Computed values

Formula	Space group	Functional	Result	expt.
Co1 Si2 Ta1 Zr1	#119	PET-OMat-S (machine-learned potential)	arithmetic mean of the Voigt and Reuss shear moduli 54.24 GPa; modulus of elasticity (Hill average) 146.6 GPa; C11 219.2 GPa; C12 144.9 GPa; C13 113.1 GPa; C33 300.8 GPa	-
Cd4 S5 Zn1	#44	PET-OMAD-S (machine-learned potential)	arithmetic mean of the Voigt and Reuss shear moduli 19.54 GPa; modulus of elasticity (Hill average) 53.09 GPa; Poisson's ratio from the Hill-averaged bulk and shear moduli 0.358; longitudinal sound speed in the polycrystalline material 4.306 km/s; polycrystalline shear wave velocity 2.025 km/s; θ_D from the mean sound velocity 236.8 K	-
Hg1 Pb2 Se4 Sn1	#10	PET-MAD-S 1.6 (machine-learned potential)	arithmetic mean of the Voigt and Reuss shear moduli 19.14 GPa; modulus of elasticity (Hill average) 51.04 GPa; highest Γ-point phonon frequency of the simulation cell 139.1 cm⁻¹; Poisson's ratio from the Hill-averaged bulk and shear moduli 0.333; longitudinal sound speed in the polycrystalline material 3.109 km/s; polycrystalline shear wave velocity 1.555 km/s	-
Cd2 Hg2 S1 Te3	#160	PBEsol	arithmetic mean of the Voigt and Reuss shear moduli 13.61 GPa; modulus of elasticity (Hill average) 36.99 GPa; C11 65.32 GPa; C12 33.89 GPa; C13 30.79 GPa; C33 73.07 GPa	-
Ca1 Cu2 Ge1 Se4	#121	PET-MAD-S 1.6 (machine-learned potential)	arithmetic mean of the Voigt and Reuss shear moduli 13.36 GPa; modulus of elasticity (Hill average) 36.94 GPa; C11 83.35 GPa; C12 58.81 GPa; C13 47.55 GPa; C33 47.02 GPa	-
Cu16 Rh4 Ta1 Ti3	#215	PET-OMat-S (machine-learned potential)	arithmetic mean of the Voigt and Reuss shear moduli 60.98 GPa; modulus of elasticity (Hill average) 162.7 GPa; highest Γ-point phonon frequency of the simulation cell 381.4 cm⁻¹; ΔH_mix relative to TaRhCu4 (F-43m) and TiRhCu4 (F-43m) -0.843 meV/atom; Poisson's ratio from the Hill-averaged bulk and shear moduli 0.334; longitudinal sound speed in the polycrystalline material 5.093 km/s	-
At1 Cl3	#36	PET-MAD-S 1.6+D3(BJ) (machine-learned potential)	arithmetic mean of the Voigt and Reuss shear moduli 5.08 GPa; modulus of elasticity (Hill average) 13.40 GPa; Poisson's ratio from the Hill-averaged bulk and shear moduli 0.318	-
Al1 Ni3 Ta2	#194	MACE-MPA-0 (machine-learned potential)	arithmetic mean of the Voigt and Reuss shear moduli 91.00 GPa; modulus of elasticity (Hill average) 234.9 GPa; C11 338.5 GPa; C12 111.9 GPa; C13 121.3 GPa; C33 296.9 GPa	-
Ga1 In2 O6 Sc1	#146	PBEsol	arithmetic mean of the Voigt and Reuss shear moduli 70.13 GPa; modulus of elasticity (Hill average) 186.2 GPa; C11 304.5 GPa; C12 161.5 GPa; C13 119.2 GPa; C33 239.8 GPa	-
Po6Bi5AsSe3	Cm	PET-MAD-S 1.6+D3(BJ) (machine-learned potential)	arithmetic mean of the Voigt and Reuss shear moduli 16.24 GPa; modulus of elasticity (Hill average) 41.47 GPa; highest Γ-point phonon frequency of the simulation cell 152.0 cm⁻¹; ΔH_mix relative to Po2As2Se (R-3m) and Po2Bi2Se (R-3m) 3.949 meV/atom; Poisson's ratio from the Hill-averaged bulk and shear moduli 0.277	-
Mg1 Ni1 O4 Zn2	#65	MACE-MPA-0 (machine-learned potential)	arithmetic mean of the Voigt and Reuss shear moduli 84.43 GPa; modulus of elasticity (Hill average) 218.1 GPa; highest Γ-point phonon frequency of the simulation cell 510.4 cm⁻¹; ΔH_mix relative to Mg3NiO4 (Cmmm) and Zn3NiO4 (Cmmm) 2.333 meV/atom; Poisson's ratio from the Hill-averaged bulk and shear moduli 0.292; longitudinal sound speed in the polycrystalline material 7.035 km/s	-
Ge3 Nb4 W1	#140	PET-OMat-S (machine-learned potential)	arithmetic mean of the Voigt and Reuss shear moduli 94.90 GPa; modulus of elasticity (Hill average) 243.2 GPa; C11 346.3 GPa; C12 124.0 GPa; C13 104.8 GPa; C33 311.8 GPa	-
Al6 Cu1 Ni2 Rh3	#12	MACE-MPA-0 (machine-learned potential)	arithmetic mean of the Voigt and Reuss shear moduli 72.76 GPa; modulus of elasticity (Hill average) 192.4 GPa; Poisson's ratio from the Hill-averaged bulk and shear moduli 0.322; longitudinal sound speed in the polycrystalline material 6.326 km/s; polycrystalline shear wave velocity 3.242 km/s; θ_D from the mean sound velocity 459.5 K	-
Hf4Ta2NbC7	C2/m	PET-MAD-S 1.6 (machine-learned potential)	arithmetic mean of the Voigt and Reuss shear moduli 165.7 GPa; modulus of elasticity (Hill average) 403.9 GPa; highest Γ-point phonon frequency of the simulation cell 655.1 cm⁻¹; ΔH_mix relative to Hf4Nb3C7 (C2/m) and Hf4Ta3C7 (C2/m) -2.929 meV/atom; Poisson's ratio from the Hill-averaged bulk and shear moduli 0.219; longitudinal sound speed in the polycrystalline material 6.050 km/s	-
BP	P42/mnm	PBEsol	arithmetic mean of the Voigt and Reuss shear moduli 122.7 GPa; modulus of elasticity (Hill average) 291.4 GPa; C11 312.7 GPa; C12 86.02 GPa; C13 47.10 GPa; C33 414.3 GPa	BP (F-43m): shear modulus 157 GPa (polycrystal, derived from nanoindentation modulus and X-ray bulk modulus), Young's modulus 362 GPa (polycrystal, nanoindentation)
C1 Fe2 P1 Sc1	#63	PET-OMat-S (machine-learned potential)	arithmetic mean of the Voigt and Reuss shear moduli 101.0 GPa; modulus of elasticity (Hill average) 260.6 GPa; Poisson's ratio from the Hill-averaged bulk and shear moduli 0.290; longitudinal sound speed in the polycrystalline material 7.771 km/s; polycrystalline shear wave velocity 4.227 km/s; θ_D from the mean sound velocity 617.9 K	-
Te1 Y5	#123	PET-OMat-S (machine-learned potential)	arithmetic mean of the Voigt and Reuss shear moduli 20.42 GPa; modulus of elasticity (Hill average) 52.70 GPa; C11 79.52 GPa; C12 22.91 GPa; C13 35.55 GPa; C33 42.85 GPa	-
Sc2MnCo2Al	C2/m	PET-OMat-S (machine-learned potential)	arithmetic mean of the Voigt and Reuss shear moduli 51.87 GPa; modulus of elasticity (Hill average) 133.4 GPa; highest Γ-point phonon frequency of the simulation cell 399.4 cm⁻¹; ΔH_mix relative to Sc2Mn3Al (R-3m) and Sc2Co3Al (R-3m) -6.392 meV/atom; Poisson's ratio from the Hill-averaged bulk and shear moduli 0.285; longitudinal sound speed in the polycrystalline material 5.637 km/s	-
Ca1 Cu2 O4	#53	PBEsol	arithmetic mean of the Voigt and Reuss shear moduli 37.47 GPa; modulus of elasticity (Hill average) 98.04 GPa; Poisson's ratio from the Hill-averaged bulk and shear moduli 0.308	-
Co4 Rh1	#139	MACE-MPA-0 (machine-learned potential)	arithmetic mean of the Voigt and Reuss shear moduli 103.7 GPa; modulus of elasticity (Hill average) 267.4 GPa; C11 360.8 GPa; C12 89.87 GPa; C13 180.7 GPa; C33 275.9 GPa	-
Lu1 Nb1 O8 Sc1 Ta1	#3	SevenNet-0 (machine-learned potential)	arithmetic mean of the Voigt and Reuss shear moduli 56.26 GPa; modulus of elasticity (Hill average) 150.1 GPa; highest Γ-point phonon frequency of the simulation cell 779.7 cm⁻¹; ΔH_mix relative to LuScTa2O8 (P2) and LuScNb2O8 (P2) -0.583 meV/atom; Poisson's ratio from the Hill-averaged bulk and shear moduli 0.334; longitudinal sound speed in the polycrystalline material 5.701 km/s	-
KRhSe2	P-3m1	PET-MAD-S 1.6 (machine-learned potential)	arithmetic mean of the Voigt and Reuss shear moduli 31.17 GPa; modulus of elasticity (Hill average) 79.53 GPa; C11 114.0 GPa; C12 42.54 GPa; C13 33.12 GPa; C33 91.49 GPa	-
Hf1 I6 Na2	#148	PET-OMat-S+D3(BJ) (machine-learned potential)	arithmetic mean of the Voigt and Reuss shear moduli 7.29 GPa; modulus of elasticity (Hill average) 18.33 GPa; C11 25.65 GPa; C12 9.24 GPa; C13 6.26 GPa; C33 19.72 GPa	-
Ti1 V2	#194	MEAM (force field)	arithmetic mean of the Voigt and Reuss shear moduli 61.33 GPa; modulus of elasticity (Hill average) 162.5 GPa; C11 238.0 GPa; C12 114.5 GPa; C13 109.5 GPa; C33 248.5 GPa	-